Relaxed structures from a DFT study of Br on O's site in LiTaO3 (R3c)

They can include metastable forms and reference structures, such as a clean host or a free molecule. Learned potentials proposed many of the starting structures, and made any amorphous part.

A periodic cell (BrLi38O113Ta38, charge +3), relaxed in r2SCAN with forces of up to 0.13 eV/Å left:
190
Lattice="7.706 10.3812 4.6005 12.8434 -1.483 -4.6005 -5.1374 11.8642 -4.6005" pbc="T T T"
O 6.211 10.338 -7.706
O 8.569 8.745 -7.623
O 8.629 11.555 -7.535
Li 8.025 13.345 -7.145
Li 5.092 8.838 -6.869
Li 10.468 8.827 -6.882
Ta 7.873 10.012 -6.48
Ta 10.26 5.935 -6.184
Ta 2.51 10.354 -6.23
Ta 10.273 14.841 -6.173
Br 6.374 11.996 -5.542
O 6.724 9.055 -5.285
O 4.147 10.04 -5.265
O 9.141 13.517 -5.276
O 12.176 2.991 -5.203
O 9.26 4.61 -5.216
O 6.799 5.69 -5.195
O 11.892 5.717 -5.199
O 4.525 7.439 -5.218
O 9.608 7.465 -5.235
O 1.526 9.047 -5.24
O 11.818 9.057 -5.228
O -0.935 10.194 -5.196
O 9.308 10.178 -5.248
O 1.985 11.901 -5.196
O 12.175 11.902 -5.192
O 4.085 13.561 -5.189
O 11.897 14.587 -5.212
O 9.604 16.347 -5.205
O 11.828 17.922 -5.239
O 6.734 14.762 -5.063
Li 10.248 3.03 -4.677
Li 2.583 7.432 -4.556
Li 12.839 7.418 -4.566
Li -0.002 11.845 -4.553
Li 10.185 11.878 -4.607
Li 12.769 16.256 -4.552
Li 7.69 16.455 -4.573
Li 7.704 7.38 -4.521
Li 4.401 11.663 -4.417
Ta 10.223 -0.259 -4.036
Ta 15.375 17.611 -4
Ta 7.731 4.425 -3.856
Ta 12.84 4.454 -3.898
Ta 0.018 8.928 -3.852
Ta 5.141 8.873 -3.9
Ta 10.254 8.902 -3.878
Ta -2.53 13.307 -3.9
Ta 12.847 13.314 -3.854
Ta 2.474 13.406 -3.872
Ta 10.265 17.775 -3.875
Ta 7.767 13.589 -3.755
O 5.752 10.524 -3.059
O 13.894 3.152 -2.966
O 8.676 12.075 -2.984
O 16.418 16.398 -2.964
O 10.902 19.332 -2.965
O 8.7 -0.225 -2.881
O 5.786 1.521 -2.915
O 3.564 3.118 -2.926
O 8.786 3.079 -2.924
O 11.207 4.102 -2.907
O 6.073 4.222 -2.909
O 3.224 5.976 -2.907
O 8.366 5.955 -2.896
O 13.447 5.972 -2.921
O 1.016 7.592 -2.916
O 6.16 7.581 -2.937
O 11.262 7.585 -2.934
O -1.631 8.667 -2.906
O 3.522 8.691 -2.908
O 8.611 8.685 -2.924
O 13.773 8.68 -2.919
O 10.881 10.443 -2.937
O 16.078 10.409 -2.891
O 0.661 10.453 -2.908
O -1.556 11.995 -2.92
O 13.865 12.022 -2.886
O 3.508 12.088 -2.872
O 16.359 13.115 -2.884
O 0.862 13.177 -2.905
O 11.192 13.155 -2.909
O -1.978 14.837 -2.893
O 3.232 14.894 -2.919
O 13.496 14.865 -2.92
O 1.005 16.443 -2.947
O 6.164 16.511 -2.9
O 11.301 16.483 -2.919
O 3.492 17.591 -2.9
O 8.625 17.622 -2.899
O 13.804 17.577 -2.917
O 6.132 13.233 -2.83
O 8.501 14.981 -2.828
O 11.212 1.148 -2.432
Li 7.756 1.462 -2.275
Li 5.153 5.937 -2.292
Li 15.374 5.932 -2.274
Li 0.006 5.95 -2.281
Li 10.289 5.964 -2.267
Li 7.689 10.41 -2.314
Li 12.832 10.378 -2.28
Li 7.702 19.303 -2.255
Li 2.581 10.395 -2.223
Li -0.054 14.842 -2.226
Li 15.421 14.779 -2.236
Li 5.162 14.873 -2.237
Li 10.369 14.859 -2.192
Ta 5.116 2.948 -1.621
Ta 0.005 2.976 -1.59
Ta 2.573 7.415 -1.574
Ta 7.707 7.419 -1.565
Ta 12.826 7.424 -1.589
Ta 5.135 11.91 -1.586
Ta 10.25 11.881 -1.598
Ta 2.582 16.24 -1.603
Ta 12.876 16.29 -1.574
Ta 5.134 20.751 -1.569
Ta 10.229 3.072 -1.472
Ta 15.442 11.837 -1.544
Ta 0.001 11.871 -1.546
Ta 7.702 16.395 -1.51
O 17.271 8.859 -0.651
O 1.847 17.784 -0.652
O 4.122 19.375 -0.693
O 1.656 20.501 -0.653
O 1.903 0.032 -0.634
O 4.125 1.621 -0.627
O 1.619 2.737 -0.59
O 6.751 2.777 -0.608
O 4.459 4.474 -0.622
O 9.56 4.546 -0.585
O 1.541 6.094 -0.634
O 6.68 6.085 -0.638
O 11.785 6.104 -0.646
O 4.208 7.195 -0.607
O 9.336 7.231 -0.587
O 14.464 7.17 -0.634
O 7.034 8.94 -0.621
O 1.933 8.951 -0.621
O 12.188 8.957 -0.635
O 14.413 10.528 -0.61
O 4.136 10.564 -0.64
O 9.243 10.558 -0.648
O 19.515 10.558 -0.605
O 6.767 11.64 -0.63
O 1.641 11.667 -0.591
O 11.896 11.661 -0.627
O 4.498 13.413 -0.61
O 9.617 13.412 -0.624
O 14.798 13.367 -0.592
O 1.558 14.968 -0.617
O 6.715 15.029 -0.608
O 11.832 14.992 -0.626
O 4.204 16.102 -0.608
O 9.349 16.16 -0.557
O 7.026 17.891 -0.591
O 17.092 11.637 -0.525
Li 2.519 4.439 0.035
Li 7.662 4.495 0.049
Li 15.309 8.829 -0.01
Li 5.119 8.9 -0.027
Li 10.26 8.929 0.021
Li 7.69 13.347 0.025
Li 12.849 13.352 0.003
Li 5.147 17.798 0.043
Li 2.585 13.343 0.07
Ta 5.111 5.86 0.678
Ta 2.58 10.375 0.723
Ta 7.7 10.376 0.71
Ta 12.809 10.398 0.7
Ta 5.147 14.838 0.739
Ta 10.269 14.845 0.724
Ta 10.28 5.98 0.766
O 3.495 5.708 1.706
O 5.805 7.415 1.658
O 10.958 7.487 1.683
O 3.586 9.029 1.653
O 8.722 9.06 1.657
O 13.835 9.061 1.656
O 6.063 10.154 1.7
O 11.189 10.173 1.68
O 8.331 11.9 1.69
O 6.151 13.498 1.665
O 8.63 14.622 1.702
O 5.797 16.355 1.7
Li 7.752 7.414 2.248
Li 5.171 11.852 2.205
Li 10.252 11.846 2.307
Ta 5.169 8.753 2.931
Li 7.681 10.372 4.365

A periodic cell (BrLi38O113Ta38, charge +2, atomic moments summing to 0.8 μB), relaxed in r2SCAN:
190
Lattice="7.706 10.3812 4.6005 12.8434 -1.483 -4.6005 -5.1374 11.8642 -4.6005" pbc="T T T"
O 6.213 10.385 -7.68
O 8.56 8.767 -7.626
O 8.638 11.563 -7.533
Li 7.88 13.344 -7.152
Li 10.454 8.834 -6.887
Li 5.105 8.859 -6.874
Ta 7.869 10.022 -6.444
Ta 10.27 5.926 -6.176
Ta 2.528 10.346 -6.216
Ta 10.268 14.834 -6.17
Br 6.533 11.946 -5.389
O 6.735 9.002 -5.288
O 12.191 3.001 -5.204
O 9.275 4.605 -5.21
O 6.805 5.701 -5.208
O 11.911 5.722 -5.206
O 4.517 7.439 -5.213
O 9.621 7.464 -5.233
O 1.541 9.044 -5.226
O 11.829 9.058 -5.227
O 4.168 10.06 -5.249
O -0.927 10.187 -5.198
O 9.328 10.175 -5.245
O 1.979 11.899 -5.199
O 12.183 11.908 -5.195
O 9.191 13.528 -5.225
O 4.093 13.556 -5.2
O 11.906 14.599 -5.215
O 9.617 16.361 -5.211
O 11.838 17.942 -5.227
O 6.762 14.75 -5.084
Li 10.27 3.004 -4.606
Li 12.85 7.421 -4.565
Li 0.006 11.853 -4.56
Li 10.206 11.874 -4.59
Li 12.783 16.275 -4.561
Li 7.705 16.44 -4.581
Li 2.59 7.432 -4.545
Li 7.717 7.372 -4.522
Li 4.474 11.71 -4.455
Ta 10.27 -0.141 -3.951
Ta 15.383 17.626 -3.995
Ta 7.728 4.434 -3.856
Ta 12.846 4.462 -3.887
Ta 5.149 8.872 -3.887
Ta 10.269 8.895 -3.87
Ta -2.539 13.317 -3.891
Ta 12.849 13.328 -3.859
Ta 2.494 13.398 -3.879
Ta 10.27 17.782 -3.872
Ta 0.021 8.925 -3.848
Ta 7.78 13.574 -3.736
O 5.753 10.467 -2.973
O 16.421 16.408 -2.955
O 10.916 19.331 -2.95
O 8.681 -0.235 -2.896
O 5.791 1.528 -2.911
O 3.572 3.122 -2.919
O 8.763 3.107 -2.917
O 13.878 3.142 -2.948
O 6.07 4.233 -2.909
O 11.206 4.184 -2.909
O 3.232 5.978 -2.901
O 8.365 5.968 -2.904
O 13.474 5.982 -2.917
O 1.02 7.592 -2.91
O 6.162 7.57 -2.93
O 11.273 7.582 -2.926
O -1.629 8.673 -2.906
O 3.518 8.687 -2.913
O 8.618 8.692 -2.926
O 13.771 8.692 -2.922
O 10.892 10.441 -2.931
O 16.078 10.422 -2.896
O 0.666 10.455 -2.906
O -1.547 12.004 -2.92
O 13.863 12.025 -2.895
O 3.542 12.083 -2.892
O 8.691 12.078 -2.948
O 16.353 13.131 -2.889
O 0.88 13.176 -2.905
O 11.201 13.156 -2.905
O -1.962 14.848 -2.892
O 3.24 14.891 -2.922
O 13.5 14.872 -2.923
O 1.008 16.451 -2.937
O 6.173 16.504 -2.898
O 11.302 16.485 -2.918
O 3.496 17.585 -2.913
O 8.63 17.631 -2.897
O 13.802 17.582 -2.924
O 11.043 1.402 -2.789
O 6.146 13.249 -2.793
O 8.507 14.996 -2.827
Li 7.75 1.474 -2.268
Li 0.011 5.948 -2.266
Li 5.154 5.936 -2.265
Li 10.289 5.94 -2.258
Li 15.401 5.932 -2.266
Li 7.702 10.405 -2.298
Li 12.84 10.383 -2.271
Li 7.696 19.301 -2.257
Li 2.593 10.402 -2.241
Li -0.042 14.847 -2.236
Li 15.418 14.792 -2.235
Li 5.16 14.877 -2.235
Li 10.369 14.862 -2.193
Ta 0.011 2.978 -1.586
Ta 5.117 2.966 -1.6
Ta 17.999 7.345 -1.62
Ta 2.579 7.418 -1.567
Ta 7.714 7.419 -1.564
Ta 12.846 7.433 -1.579
Ta 15.438 11.848 -1.552
Ta 5.149 11.902 -1.576
Ta 10.268 11.881 -1.582
Ta 2.586 16.246 -1.608
Ta 12.876 16.298 -1.571
Ta 5.142 20.746 -1.575
Ta 10.273 3.016 -1.513
Ta 0.005 11.875 -1.546
Ta 7.71 16.395 -1.509
O 1.862 17.793 -0.654
O 4.131 19.377 -0.687
O 1.92 0.034 -0.634
O 4.132 1.629 -0.621
O 1.633 2.746 -0.592
O 6.762 2.778 -0.605
O 4.477 4.489 -0.617
O 9.607 4.525 -0.607
O 1.559 6.095 -0.624
O 6.696 6.093 -0.624
O 11.818 6.111 -0.634
O 4.219 7.204 -0.605
O 9.351 7.223 -0.597
O 14.484 7.194 -0.626
O 7.055 8.946 -0.621
O 17.324 8.914 -0.64
O 1.938 8.954 -0.615
O 12.199 8.965 -0.631
O 14.42 10.535 -0.606
O 19.538 10.543 -0.643
O 4.139 10.57 -0.622
O 9.264 10.555 -0.637
O 17.088 11.642 -0.56
O 1.649 11.671 -0.597
O 6.782 11.652 -0.617
O 11.917 11.665 -0.62
O 4.495 13.41 -0.602
O 9.63 13.414 -0.618
O 14.793 13.38 -0.598
O 1.565 14.972 -0.621
O 6.721 15.034 -0.6
O 11.841 14.992 -0.623
O 4.211 16.108 -0.613
O 9.358 16.161 -0.556
O 7.037 17.895 -0.59
O 1.665 20.511 -0.646
Li 2.536 4.447 0.045
Li 7.694 4.485 0.028
Li 5.137 8.905 0.012
Li 10.277 8.915 0.031
Li 15.384 8.866 0.008
Li 7.705 13.355 0.037
Li 12.856 13.353 0.023
Li 2.582 13.346 0.07
Li 5.154 17.791 0.052
Ta 5.128 5.9 0.71
Ta 10.285 5.955 0.746
Ta 2.584 10.383 0.727
Ta 7.712 10.382 0.715
Ta 12.829 10.398 0.714
Ta 5.145 14.834 0.738
Ta 10.277 14.849 0.73
O 3.496 5.714 1.703
O 5.793 7.442 1.672
O 10.948 7.479 1.675
O 3.584 9.046 1.669
O 8.725 9.064 1.668
O 13.842 9.059 1.673
O 6.073 10.162 1.691
O 11.201 10.17 1.682
O 8.353 11.911 1.683
O 6.155 13.506 1.67
O 8.636 14.63 1.696
O 5.797 16.359 1.695
Li 7.729 7.415 2.263
Li 10.268 11.848 2.321
Li 5.17 11.853 2.291
Li 7.688 10.374 4.395

A periodic cell (BrLi38O113Ta38, charge +5), relaxed in r2SCAN with forces of up to 0.16 eV/Å left:
190
Lattice="7.706 10.3812 4.6005 12.8434 -1.483 -4.6005 -5.1374 11.8642 -4.6005" pbc="T T T"
O 8.584 8.831 -7.666
O 6.086 10.474 -7.529
O 8.583 11.73 -7.512
Li 7.716 13.47 -7.088
Li 5.002 8.86 -6.994
Li 10.48 8.822 -6.93
Ta 7.785 10.198 -6.805
Ta 10.251 5.968 -6.195
Ta 2.563 10.368 -6.202
Ta 10.263 14.834 -6.214
O 4.539 7.515 -5.263
O 9.603 7.544 -5.258
O 4.225 10.169 -5.255
O 6.774 14.606 -5.267
O 12.162 3.034 -5.206
O 9.264 4.642 -5.215
O 6.794 5.752 -5.211
O 11.899 5.774 -5.204
O 1.564 9.071 -5.202
O 11.755 9.121 -5.247
O 6.852 9.294 -5.163
O -0.923 10.198 -5.196
O 9.116 10.398 -5.152
O 1.924 11.911 -5.218
O 12.18 11.945 -5.215
O 4.111 13.487 -5.219
O 9.165 13.503 -5.245
O 11.883 14.613 -5.212
O 9.603 16.356 -5.216
O 11.816 17.945 -5.213
Li 10.251 3.007 -4.627
Li 2.508 7.391 -4.584
Li 12.876 7.452 -4.597
Li 0.011 11.847 -4.599
Li 10.311 11.992 -4.56
Li 12.73 16.285 -4.629
Li 7.74 7.399 -4.49
Li 4.827 11.849 -4.448
Br 7.595 10.736 -4.077
Ta 15.36 17.627 -4.053
Ta 10.209 0.057 -3.959
Ta -2.498 13.359 -3.975
Ta 7.693 4.467 -3.916
Ta 12.8 4.499 -3.915
Ta 5 8.824 -3.906
Ta 0.029 8.926 -3.855
Ta 2.507 13.348 -3.911
Ta 12.845 13.354 -3.903
Ta 10.204 17.772 -3.858
Ta 10.346 8.821 -3.844
Ta 7.743 13.729 -3.847
O 6.155 7.647 -2.953
O 10.847 10.448 -2.95
O 5.746 10.499 -3.049
O 8.65 12.121 -3.019
O 6.119 13.152 -2.989
O 16.422 16.461 -2.954
O 8.619 -0.21 -2.934
O 5.767 1.537 -2.919
O 10.936 1.476 -2.883
O 3.571 3.14 -2.929
O 8.706 3.107 -2.949
O 13.82 3.195 -2.898
O 11.211 4.24 -2.872
O 6.051 4.253 -2.927
O 3.22 6.015 -2.924
O 8.339 5.964 -2.91
O 13.472 5.96 -2.862
O 11.299 7.543 -2.926
O 1.01 7.593 -2.905
O 8.693 8.62 -2.876
O -1.629 8.677 -2.911
O 3.458 8.737 -2.896
O 13.758 8.688 -2.938
O 16.049 10.441 -2.924
O 0.626 10.469 -2.899
O -1.62 12.045 -2.897
O 13.827 12.032 -2.914
O 3.562 12.059 -2.925
O 11.18 13.146 -2.936
O 16.336 13.132 -2.927
O 0.873 13.168 -2.928
O -1.973 14.877 -2.917
O 3.218 14.863 -2.927
O 13.501 14.906 -2.937
O 6.148 16.447 -2.878
O 0.996 16.464 -2.934
O 11.3 16.504 -2.921
O 3.498 17.568 -2.927
O 13.83 17.661 -2.888
O 10.878 19.331 -2.933
O 8.505 14.998 -2.818
O 8.626 17.662 -2.829
Li 7.657 1.459 -2.3
Li 15.412 5.933 -2.275
Li -0.007 5.961 -2.308
Li 5.131 5.965 -2.256
Li 12.84 10.376 -2.279
Li 15.447 14.802 -2.293
Li -0.03 14.867 -2.278
Li 10.281 5.918 -2.21
Li 2.544 10.429 -2.235
Li 5.146 14.837 -2.248
Li 10.368 14.866 -2.181
Li 7.693 19.322 -2.248
Li 7.863 10.152 -1.842
Ta 10.171 2.945 -1.624
Ta -0.016 3.011 -1.576
Ta 5.138 3.02 -1.615
Ta 7.717 7.366 -1.55
Ta 17.943 7.378 -1.567
Ta 12.881 7.456 -1.553
Ta 0.001 11.916 -1.583
Ta 5.129 11.919 -1.574
Ta 10.336 11.888 -1.556
Ta 15.368 11.867 -1.604
Ta 2.6 16.24 -1.642
Ta 12.882 16.293 -1.628
Ta 5.16 20.743 -1.581
Ta 2.549 7.398 -1.546
Ta 7.677 16.411 -1.518
Li 12.81 4.506 -0.937
O 6.792 11.638 -0.657
O 1.846 17.789 -0.651
O 4.122 19.395 -0.685
O 1.914 0.049 -0.634
O 4.133 1.648 -0.621
O 1.618 2.781 -0.595
O 6.776 2.769 -0.631
O 4.465 4.496 -0.614
O 9.65 4.468 -0.607
O 1.545 6.087 -0.615
O 6.671 6.07 -0.631
O 11.825 6.126 -0.637
O 4.21 7.207 -0.622
O 9.34 7.175 -0.59
O 14.499 7.222 -0.607
O 7.081 8.931 -0.603
O 17.338 8.933 -0.608
O 1.928 8.957 -0.614
O 12.189 8.983 -0.644
O 14.404 10.55 -0.616
O 4.145 10.573 -0.644
O 9.274 10.574 -0.631
O 19.53 10.556 -0.631
O 1.622 11.669 -0.613
O 11.932 11.69 -0.62
O 17.049 11.674 -0.614
O 4.512 13.428 -0.646
O 9.637 13.417 -0.639
O 14.763 13.414 -0.639
O 1.552 14.984 -0.627
O 6.704 15.021 -0.608
O 11.84 15.044 -0.63
O 4.199 16.116 -0.609
O 9.33 16.144 -0.563
O 7.023 17.902 -0.58
O 1.647 20.541 -0.628
Li 2.543 4.464 0.031
Li 7.704 4.466 0.02
Li 5.138 8.884 0.02
Li 10.273 8.897 0.035
Li 15.421 8.886 0.04
Li 2.582 13.36 0.04
Li 7.701 13.38 0.009
Li 12.842 13.373 0.038
Li 5.138 17.814 0.041
Ta 5.127 5.924 0.728
Ta 10.315 5.9 0.743
Ta 2.577 10.388 0.716
Ta 7.693 10.404 0.742
Ta 12.85 10.378 0.741
Ta 5.15 14.863 0.74
Ta 10.264 14.863 0.73
O 3.475 5.718 1.696
O 5.769 7.464 1.673
O 10.922 7.46 1.68
O 3.586 9.074 1.671
O 8.693 9.097 1.713
O 13.832 9.06 1.691
O 6.094 10.195 1.743
O 11.19 10.166 1.67
O 8.343 11.899 1.733
O 6.145 13.515 1.669
O 8.628 14.631 1.692
O 5.78 16.377 1.71
Li 7.726 7.413 2.171
Li 10.277 11.864 2.249
Li 5.135 11.877 2.292
Li 7.685 10.385 3.649

A periodic cell (BrLi38O113Ta38, charge +4, atomic moments summing to 0.9 μB), relaxed in r2SCAN with forces of up to 0.10 eV/Å left:
190
Lattice="7.706 10.3812 4.6005 12.8434 -1.483 -4.6005 -5.1374 11.8642 -4.6005" pbc="T T T"
O 6.156 10.333 -7.675
O 8.583 8.753 -7.595
O 8.621 11.568 -7.539
Li 8.006 13.363 -7.178
Li 10.504 8.817 -6.865
Li 5.062 8.828 -6.838
Ta 7.979 10.043 -6.446
Ta 10.257 5.953 -6.184
Ta 2.51 10.371 -6.218
Ta 10.247 14.847 -6.18
Br 6.235 11.925 -5.772
O 6.748 9.166 -5.255
O 9.133 13.494 -5.289
O 12.166 2.995 -5.189
O 9.25 4.629 -5.221
O 6.797 5.71 -5.189
O 11.891 5.724 -5.194
O 4.541 7.469 -5.225
O 9.614 7.487 -5.233
O 1.521 9.056 -5.24
O 11.835 9.056 -5.214
O 4.135 10.066 -5.237
O -0.938 10.196 -5.191
O 9.381 10.203 -5.232
O 1.961 11.915 -5.196
O 12.173 11.913 -5.19
O 4.083 13.558 -5.193
O 11.889 14.6 -5.212
O 9.599 16.34 -5.19
O 11.822 17.939 -5.229
O 6.723 14.669 -5.115
Li 10.245 3.084 -4.686
Li 2.584 7.438 -4.559
Li 12.851 7.42 -4.565
Li 10.22 11.895 -4.571
Li 12.756 16.276 -4.561
Li 7.677 16.427 -4.569
Li 7.711 7.405 -4.504
Li 0.002 11.849 -4.544
Li 4.449 11.676 -4.338
Ta 10.122 -0.11 -4.152
Ta 15.365 17.629 -3.995
Ta 7.723 4.448 -3.862
Ta 12.834 4.472 -3.897
Ta 0.025 8.931 -3.852
Ta 5.136 8.885 -3.885
Ta 10.28 8.894 -3.852
Ta -2.51 13.321 -3.906
Ta 2.469 13.407 -3.866
Ta 12.817 13.359 -3.88
Ta 10.263 17.782 -3.862
Ta 7.769 13.557 -3.772
O 13.89 3.164 -2.96
O 5.728 10.522 -3.03
O 8.68 12.056 -2.989
O 16.416 16.422 -2.959
O 8.702 -0.208 -2.875
O 5.78 1.536 -2.911
O 3.56 3.131 -2.918
O 8.774 3.084 -2.935
O 11.202 4.126 -2.901
O 6.069 4.238 -2.906
O 3.222 5.987 -2.903
O 8.365 5.962 -2.892
O 13.455 5.982 -2.916
O 1.019 7.6 -2.911
O 6.17 7.59 -2.943
O 11.267 7.57 -2.918
O -1.63 8.667 -2.909
O 3.522 8.693 -2.898
O 8.623 8.691 -2.921
O 13.767 8.685 -2.907
O 10.895 10.441 -2.919
O 16.071 10.427 -2.893
O 0.654 10.46 -2.902
O -1.561 12.001 -2.915
O 13.834 12.024 -2.898
O 3.487 12.099 -2.853
O 16.338 13.132 -2.908
O 0.855 13.185 -2.903
O 6.108 13.186 -2.898
O 11.179 13.164 -2.915
O -1.978 14.848 -2.892
O 3.223 14.902 -2.912
O 13.492 14.876 -2.917
O 1.004 16.461 -2.942
O 6.167 16.495 -2.918
O 11.303 16.488 -2.913
O 3.496 17.596 -2.9
O 8.621 17.613 -2.894
O 13.803 17.592 -2.899
O 10.891 19.339 -2.948
O 8.469 14.952 -2.839
O 11.16 1.193 -2.572
Li 7.733 1.477 -2.258
Li 15.374 5.945 -2.265
Li 0.005 5.967 -2.283
Li 5.156 5.955 -2.295
Li 10.286 5.974 -2.253
Li 7.684 10.411 -2.316
Li 12.806 10.365 -2.277
Li 5.164 14.856 -2.254
Li 7.708 19.309 -2.256
Li 2.562 10.396 -2.211
Li 15.429 14.807 -2.241
Li -0.052 14.854 -2.237
Li 10.356 14.866 -2.183
Ta 18.007 7.284 -1.662
Ta 0.002 2.996 -1.591
Ta 5.12 2.969 -1.617
Ta 2.572 7.419 -1.566
Ta 7.709 7.427 -1.558
Ta 12.829 7.425 -1.574
Ta 5.133 11.904 -1.579
Ta 10.248 11.889 -1.59
Ta 15.344 11.875 -1.612
Ta 2.581 16.258 -1.603
Ta 12.874 16.299 -1.57
Ta 5.142 20.762 -1.567
Ta 10.201 3.081 -1.489
Ta -0.002 11.88 -1.536
Ta 7.692 16.399 -1.51
O 1.844 17.817 -0.653
O 4.095 19.407 -0.693
O 1.914 0.048 -0.635
O 4.127 1.636 -0.62
O 1.605 2.743 -0.58
O 6.752 2.79 -0.607
O 4.458 4.489 -0.611
O 9.559 4.545 -0.579
O 1.54 6.101 -0.627
O 6.68 6.103 -0.627
O 11.791 6.098 -0.638
O 4.21 7.214 -0.59
O 9.343 7.231 -0.585
O 14.467 7.168 -0.625
O 17.239 8.896 -0.649
O 1.935 8.963 -0.616
O 7.036 8.952 -0.624
O 12.192 8.961 -0.626
O 14.412 10.546 -0.609
O 4.133 10.573 -0.621
O 9.241 10.567 -0.642
O 19.507 10.558 -0.607
O 1.639 11.679 -0.586
O 6.763 11.658 -0.619
O 11.896 11.671 -0.624
O 17.066 11.706 -0.56
O 4.502 13.428 -0.622
O 9.617 13.417 -0.617
O 14.776 13.391 -0.605
O 1.551 14.987 -0.615
O 6.703 15.025 -0.617
O 11.827 15.007 -0.616
O 4.199 16.127 -0.605
O 9.343 16.155 -0.566
O 7.022 17.888 -0.587
O 1.619 20.588 -0.56
Li 2.518 4.446 0.029
Li 15.274 8.82 -0.002
Li 5.12 8.918 -0.038
Li 10.259 8.937 0.022
Li 2.59 13.36 0.015
Li 7.685 13.36 0.027
Li 12.833 13.367 0.01
Li 5.14 17.816 0.05
Li 7.656 4.509 0.058
Ta 5.106 5.874 0.687
Ta 2.569 10.384 0.732
Ta 7.704 10.381 0.711
Ta 12.807 10.41 0.707
Ta 5.14 14.857 0.733
Ta 10.266 14.856 0.732
Ta 10.288 5.984 0.77
O 3.493 5.716 1.717
O 5.811 7.425 1.695
O 10.961 7.486 1.695
O 3.584 9.05 1.674
O 8.721 9.068 1.662
O 13.84 9.075 1.656
O 6.067 10.155 1.707
O 11.186 10.18 1.681
O 8.324 11.904 1.701
O 6.143 13.516 1.666
O 8.623 14.635 1.709
O 5.788 16.366 1.705
Li 5.163 11.865 2.056
Li 7.776 7.404 2.218
Li 10.247 11.856 2.294
Li 7.714 10.423 4.281
